| Formula | Symmetry | System | experiment | Method | Remark | Result |
|---|---|---|---|---|---|---|
| Ga3Al3P5As | P3m1 | +1% biaxial strain in the (0001) plane | - | rSCAN | - | hole mass (harmonic mean over directions) 0.359 m_e |
| Sb2InP3 | P-6m2 | - | - | GGA-PBEsol | - | density of states within about 0.2 eV of the Fermi level 0.346 states/eV per atom |
| CsNaNiF6 | F-43m | - | - | HSE | - | calculated band gap 4.09 eV |
| Mn3Ni2Ga7 | C2/c | - | - | GGA-PBE | - | lattice constant a 8.600 Å; lattice constant b 9.531 Å; lattice constant c 8.893 Å; β of the conventional cell 93.40 ° |
| Zr3Si3N8 | R3 | - | - | SevenNet-l3i5 (machine-learned potential) | - | elastic constant C44 62.17 GPa; Poisson's ratio (Hill average) 0.298; longitudinal speed of sound in a polycrystal 7.303 km/s; transverse speed of sound in a polycrystal 3.915 km/s; elastic Debye temperature 569.9 K |
| CdI2-type HfSe2 | - | -1.5% biaxial strain in the (0001) plane | - | LDA | without LO-TO splitting | highest zone-center phonon frequency 227 cm-1 |
| KLiSe | P4/nmm | +1.6% uniaxial strain along [100] | - | GGA-PBEsol | without LO-TO splitting | highest zone-center phonon frequency 367 cm-1 |
| Sn4Se5Te3 | Cm | - | - | r2SCAN+rVV10 | - | density of states within about 0.4 eV of the Fermi level 0.268 states/eV per atom |
| InAlO3 | Imma | -2% biaxial strain in the (010) plane | - | HSE06@PBE | - | calculated band gap 3.36 eV |
| ordered Sn0.25Si0.25Ge0.5 | P-4m2 | +2% biaxial strain in the (001) plane | - | GGA-PBE | - | volume 26.3 Å³/atom |
| HfTiTe4 | P-4m2 | - | - | MACE-MPA-0 (machine-learned potential) | - | volume 29.0 Å³/atom |
| Cd3B2Pb3C2 | P-6m2 | - | - | revPBE | - | density of states within about 0.2 eV of the Fermi level 0.423 states/eV per atom |
| HfSSe | P3m1 | +1.2% shear strain between [11-20] and [1-100] | - | PET-OMat-S+D3(BJ) (machine-learned potential) | - | energy relative to the unstrained cell 0.516 meV/atom; shear stress 0.603 GPa |
| B2 LiPd | - | - | volume = 13.31 Å³/atom (diffraction) | WC | - | volume 12.8 Å³/atom |
| Ir2Si | P63/mmc | - | - | GGA-PBEsol | - | density of states within about 0.2 eV of the Fermi level 0.479 states/eV per atom |
| Al7Te10 | R32 | +0.5% biaxial strain in the (10-10) plane | - | GGA-PBEsol | - | energy relative to the unstrained cell 0.197 meV/atom; mean in-plane stress, positive in tension 0.237 GPa |